Computed values

Experimentally, unstrained O2Sn (rutile, P42/mnm) has a highest zone-centre phonon of 779.5 cm⁻¹ (powder, 80 K, Raman spectroscopy). rigid-ion Morse (force field) predicts that cassiterite (O₂Sn) (-1% uniaxial strain parallel to [001]) (remark: without LO-TO splitting) has a maximum zone-center phonon frequency (no LO-TO splitting) of 860 1/cm. PBE predicts that CsGeI₃ in Pm3̄m (in the unit cell of CsSnI₃) has a compression modulus of 8 GPa.